hexagonal Li2MgPb (#194) by revPBE+D3(BJ) => calculated E_gap 0.00 eV
InGaPSb (R3m) by HSE06 => calculated E_gap 0.72 eV
trigonal SnGeSSe3 (#156) by r2SCAN+D3(BJ) => calculated E_gap 0.35 eV
cubic InP (#216) by GW (G₀W₀@PBE) => calculated E_gap 1.28 eV [measured: band gap 1.35 eV (cubic (-43m))]
MgZn3O4 (Cm) by LDA => calculated E_gap 1.28 eV [measured: Mg0.25Zn0.75O (alloy, wurtzite, P63mc): band gap 3.8 eV (film, 300 K, optical absorption)]
LaCr2B6 (Immm), on the lattice of ThCr2B6 by r2SCAN => calculated E_gap 0.00 eV
SnPtS4, 2D sheet, uniaxial Δa/a0 = +2%, with a the shortest lattice vector by GLLB-SC => calculated E_gap 2.19 eV
monoclinic BiSbO4 (#14) by GLLB-SC => calculated E_gap 2.92 eV